| Formula | Symmetry | Case | Method | Remark | Result | observed |
|---|---|---|---|---|---|---|
| Pb2SeCTe5 | P3m1 | at 2 GPa | DFT (LDA) | - | volume per atom 26.5 A^3/atom | - |
| Ti2NbVO8 | Cmm2, no. 35 | at a pressure of 12 GPa | DFT (r2SCAN) | - | theoretical electronic band gap 0.00 eV | - |
| ScIn2AlO6 | R3, no. 146 | - | DFT-PBE | - | enthalpy of formation -2.39 eV/atom | - |
| ZrSn2SiO8 | Cmm2, no. 35 | - | DFT (r2SCAN) | - | hole eff. mass (directional harmonic avg.) 1.682 m_0 | - |
| TiW | Cmmm, no. 65 | +3.6% [001] uniaxial strain | PET-MAD-S 1.6 (machine-learned potential) | without LO-TO splitting | highest optical phonon frequency at Γ 213 cm-1 | - |
| AuNi3Sn4 | Pmma, no. 51 | lattice parameters set to AuCu3Sn4 values | DFT-PBEsol | - | density of electronic states g(E) within roughly 0.4 eV on either side of the Fermi level 0.528 states/eV per atom | - |
| Pb2ZrTiO6 | P4/mmm | at 5 GPa | DFT-PBE | without LO-TO splitting | highest optical phonon frequency at Γ 797 cm-1 | - |
| CuP2BiSe6 | P-31c, no. 163 | +0.75% [11-20] uniaxial strain | PBE+D3(BJ) | - | volume per atom 23.9 A^3/atom | unstrained CuP2BiSe6 (P-31c): volume 24.57 Å³/atom (293 K, diffraction) |
| CaMg2Sb2 | P-3m1 | +2.4% uniaxial strain along [1-100], other dimensions held | PBE+D3 | - | me* 0.27 m_0 | - |
| CaHfMoO6 | P312, no. 149 | - | MACE-MPA-0 (machine-learned potential) | - | compression modulus 93 GPa | - |
| Mo4S3Te5 | Cm, no. 8 | -2.4% [010] uniaxial strain | r2SCAN+rVV10 | - | me* 0.60 m_0 | - |
| NaAgLu2O4 | I-4m2 | - | DFT-PBEsol | without LO-TO splitting | highest optical phonon frequency at Γ 455 cm-1 | - |